{"compound": "PtCoP", "space_group": "P4/nmm, no. 129", "method": "phonons alone in PBEsol, at 300 K", "electron MFP at 300 K [nm]": 13.4}
{"compound": "TiCu4Te4", "space_group": "I-42m, no. 121", "system": "temperature: 300", "method": "r2SCAN", "r2SCAN BTE lattice thermal conductivity along c at 300 K [W/(m K)]": 3.30}
{"compound": "DyCuOTe", "space_group": "P4/nmm", "method": "r2SCAN", "V/N [Å^3/atom]": 18.5}
{"compound": "Na6OSBr2", "space_group": "Fm-3m, no. 225", "method": "r2SCAN", "heat of formation [eV/atom]": -1.46}
{"compound": "SnB4O7", "space_group": "Pmn21", "method": "HSE06", "computed lowest direct bandgap [eV]": 5.46}
{"compound": "PtIrFe2", "space_group": "I4/mmm, no. 139", "method": "r2SCAN", "degree of current spin polarization (negative when minority-spin dominated) [%]": 0.0, "smallest principal value of the plasma frequency tensor [eV]": 3.70, "maximum directional plasma frequency ω_p,max [eV]": 6.28, "resistivity scaling figure of merit ρ_0 × λ [10⁻¹⁶ Ω m²]": 11.1, "ρλ along the best axis [10⁻¹⁶ Ω m²]": 6.4, "ρλ figure of merit along the least favorable axis [10⁻¹⁶ Ω m²]": 17.7}
{"compound": "ordered LiI0.4Br0.6", "space_group": "C2/m, no. 12", "method": "r2SCAN+D4", "lowest optical phonon frequency [cm-1]": -4, "highest optical phonon frequency for q → 0 including the nonanalytic term [cm-1]": 353}
{"compound": "Be2ZnI4Br2", "space_group": "I-42d, no. 122", "method": "r2SCAN+rVV10", "DOS effective mass of electrons m_de [m_e]": 0.73, "smallest principal value of the conduction-band effective mass tensor [m_e]": 0.75, "electron effective mass in the heaviest direction [m_e]": 0.92, "splitting between the lowest and next conduction bands at the conduction band minimum [eV]": 0.28, "hole density-of-states effective mass [m_e]": 7.98, "smallest principal effective mass of holes [m_e]": 2.70}
{"compound": "AlZn3SbTe3", "space_group": "R3m, no. 160", "method": "r2SCAN+rVV10", "V/N [Å^3/atom]": 28.5}
{"compound": "Cu2Ra5As2F6", "space_group": "R-3m, no. 166", "method": "PBEsol", "computed electronic band gap [eV]": 0.42}
{"compound": "tetragonal bismuth oxybromide", "method": "r2SCAN+rVV10", "magnetic moment [μB/atom]": 0.00}
{"compound": "PbAu2Th", "space_group": "Fm-3m, no. 225", "method": "linear response in r2SCAN", "electron-phonon coupling parameter λ_el-ph": 0.47}
{"compound": "Pt5InAs", "space_group": "P4/mmm", "method": "r2SCAN", "V/N [Å^3/atom]": 16.4}
{"compound": "Li2AgB", "space_group": "P-3m1", "method": "r2SCAN", "heat of formation [eV/atom]": -0.13}
{"compound": "VO2F (vanadium dioxyfluoride)", "space_group": "Pna21, no. 33", "method": "HSE06", "computed lowest direct bandgap [eV]": 3.52}
{"compound": "In2Se3", "space_group": "P-3m1", "method": "HSE06+D3, of the electrons alone, at long wavelengths", "birefringence": 0.316, "refractive index": 2.943}
{"compound": "HgO (mercuric oxide)", "space_group": "P63mc, no. 186", "method": "rev-vdW-DF2", "magnetic moment [μB/atom]": 0.00}
{"compound": "Ba2MgBr6", "space_group": "P-62m", "method": "r2SCAN+rVV10", "magnetic moment [μB/atom]": 0.00}
{"compound": "Ag3K3P2", "space_group": "R-3m, no. 166", "method": "r2SCAN+rVV10", "magnetic moment [μB/atom]": 0.00}
{"compound": "La3VSb5", "space_group": "P63/mcm", "method": "a learned potential, Reuss's bound at 300 K, on a structure that the potential relaxed and DFT didn't", "MLFF Reuss bound on the bulk modulus at T = 300 K [GPa]": 62.4}
{"compound": "NaCaVO4", "space_group": "Cmcm", "method": "PBEsol", "magnetic moment [μB/atom]": 0.00}
{"compound": "CaTl2O2", "space_group": "R-3m, no. 166", "method": "r2SCAN, averaged at 300 K", "mean hole effective mass m_h* [m_e]": 0.90}
{"compound": "Ga3Ta", "space_group": "I4/mmm, no. 139", "method": "PBE", "V/N [Å^3/atom]": 16.1, "measured": "volume 16.05 Å³/atom (diffraction)"}
{"compound": "RbCl3", "space_group": "Pnma, no. 62", "method": "r2SCAN+rVV10", "magnetic moment [μB/atom]": 0.00}
{"compound": "Tl2I3Br", "space_group": "I4mm", "method": "r2SCAN", "ε(0)": 21.7}
{"compound": "KYTe2O6", "space_group": "Pnma, no. 62", "method": "r2SCAN", "V/N [Å^3/atom]": 17.6, "measured": "volume 17.39 Å³/atom (298 K, diffraction)"}
{"compound": "KMn2AuAs2", "space_group": "I4mm", "method": "r2SCAN+rVV10", "magnetic moment [μB/atom]": 0.00}
{"compound": "CsNb2ReSe6", "space_group": "P-6", "method": "r2SCAN+rVV10", "V/N [Å^3/atom]": 27.6}
{"compound": "berlinite-type boron phosphate", "system": "gap: G0W0", "method": "the Bethe-Salpeter equation (on r2SCAN's bands, from G0W0's gap)", "computed excitation energy of the lowest bright exciton (using the G0W0 quasiparticle gap) [eV]": 10.75}
{"compound": "Ba2SbF2", "space_group": "I4/mmm, no. 139", "method": "r2SCAN+rVV10", "magnetic moment [μB/atom]": 0.00}
{"compound": "InPtY", "space_group": "P-62m, no. 189", "method": "r2SCAN", "rms Fermi velocity [10⁵ m/s]": 3.78}
{"compound": "Sn2TlSb", "space_group": "P4/mmm, no. 123", "method": "r2SCAN+rVV10", "ρ_calc [g/cm3]": 8.17, "cohesive energy per atom [eV/atom]": 2.89, "D(E_F) [per eV per atom]": 0.439}